DFT results

rSCAN gives CaAlAg4 in F-43m a volume per atom of 19.8 Å^3/atom.

HSE06 predicts that tetragonal PdNi2Al in P4/mmm (-1.5% uniaxial deformation along [001], cell otherwise fixed) has a computed band gap of 0.00 eV.

HSE06 predicts that YPd in Cmcm (+2.4% uniaxial strain along [010]) has a computed band gap of 0.00 eV.

r2SCAN+rVV10 gives Sc2InAlN4 in R3m a volume per atom of 10.9 Å^3/atom.

rVV10 gives YSc2Al3N6 in P-3m1 a volume per atom of 10.7 Å^3/atom.

r2SCAN+D4 gives Au3AsTe4 in I-42m (+2.25% biaxial strain in the (001) plane) a near-Fermi-level density of states (DOS, window half-width ≈ 0.2 eV) of 0.412 states/eV per atom, an elastic strain energy of 3.369 meV per atom and a direction-averaged in-plane stress σip (positive for tension) of 0.770 GPa.

PBEsol predicts that cubic In8P7As in F-43m has an orientationally averaged effective hole mass (harmonic average) of 0.090 m0, a G_VRH of 31.56 GPa, an E_VRH of 81.54 GPa, a single-crystal elastic constant C11 of 92.69 GPa and a single-crystal elastic constant C12 of 51.67 GPa.

r²SCAN gives BaCaIn2AsP in C2/m a density of 4.948 g cm⁻³, a mean NN distance of 2.839 Å, a unit-cell parameter a of 22.98 Å, a cell length b of 4.257 Å, a c lattice constant of 7.416 Å and an interaxial angle β in the conventional cell of 108.4 °.

r²SCAN gives rhombohedral Au5Sn in R32 (at p = 10 GPa) (remark: without LO-TO splitting) a highest-frequency Γ mode without LO–TO splitting of 159 1/cm.

r2SCAN+rVV10 predicts that trigonal HfTiSe2Te2 in P3m1 (-1% isotropic strain within the (0001) plane) has a lattice strain perpendicular to the (0001) planes of 0.590 %.

GW (G₀W₀@HSE06) gives orthorhombic Pb4SnS3Se2 in Imm2 (-2% isotropic strain within the (100) plane) (remark: doubtful: the gap is so narrow that the bands may be crossed or inverted) a computed min. direct gap of 0.329 eV.

r²SCAN gives tetragonal HfV2N in P4/nmm a lowest optical phonon frequency at Γ (imaginary shown as negative) of 80.60 1/cm.

PBEsol gives cubic LiMgPdSn in F-43m a ΔEf of -0.62 eV atom⁻¹.

LAK predicts that Cd4ZnSe2Te3 in R3m has a computed band gap of 0.74 eV.

HSE06 predicts that cubic SbRh3 in Pm-3m has a near-Fermi-level density of states (DOS, window half-width ≈ 0.2 eV) of 0.257 states/eV per atom and an average electron speed at the Fermi level of 4.877 10⁵ m/s.

PBEsol predicts that Cs2ZnO2 in Ibam has a static dielectric constant of 16.0.

r2SCAN+rVV10+SOC gives tetragonal TlF in P4/nmm (at p = 2 GPa) a volume per atom of 18.9 Å^3/atom. As measured, TlF (P4/nmm) at ambient pressure has a volume of 21.91 Å³/atom (diffraction).

PBEsol gives trigonal Ge3C in P3m1 (remark: without LO-TO splitting) a highest-frequency Γ mode without LO–TO splitting of 604 1/cm.

OFR2 gives tetragonal SrGa3Al in I4mm a near-Fermi-level density of states (DOS, window half-width ≈ 0.2 eV) of 0.209 states/eV per atom.

r2SCAN+D3(BJ) gives triclinic K2Sn2Se5S in P1 a ΔEf of -0.78 eV atom⁻¹.

HISS gives tetragonal CsRb2MnO4 in I-4 a net magnetization of 0.25 μB/atom.

r2SCAN+SOC gives AgCu5 in P4/mmm (+1.5% uniaxial strain along [110]) a computed band gap of 0.00 eV.

DD-RSH-CAM predicts that hexagonal Rb3CO3F in P6_3/m has a computed band gap of 8.26 eV.

rVV10 gives rhombohedral MgCdO2 in R3m a volume per atom of 14.5 Å^3/atom.